LDA gives the (11-20) surface of InVC2 (R3m) (10.2 Å film) a calculated band gap of 0.28 eV.
GGA-PBEsol gives the (110) face of tantalum(V) oxide (Cmmm) (7.4 Å film) a calculated band gap of 2.70 eV. In experiments on bulk Ta2O5 (phase not stated), the band gap is 4.2 eV (300 K).
LDA (VWN) gives a two-dimensional crystal of 4H-stannic sulfide (4 layers) a calculated band gap of 1.07 eV. Experiment gives bulk SnS2 (4-layer polytype, P63mc) a band gap of 2.22 eV (optical absorption).
HSE06@PBE predicts that a two-dimensional crystal of alpha-germanium(II) sulfide (3 layers) has a calculated band gap of 1.94 eV. In the lab, GeS (Pnma) shows a band gap of 1.6 eV (nanostructure, 60 layers, absorption edge).
GW (G0W0@PBEsol) predicts that antifluorite Li2S (Fm-3m) has a calculated band gap of 4.94 eV.
HSE06@PBE gives a (0001) film of GaAlO3 (about 9 Å thick) a calculated band gap of 5.23 eV.
HSE predicts that Li4ScNbN4 (P2/m) has a calculated band gap of 1.84 eV.
LDA gives InAl2AsSb2 (I-4m2) a calculated band gap of 0.37 eV.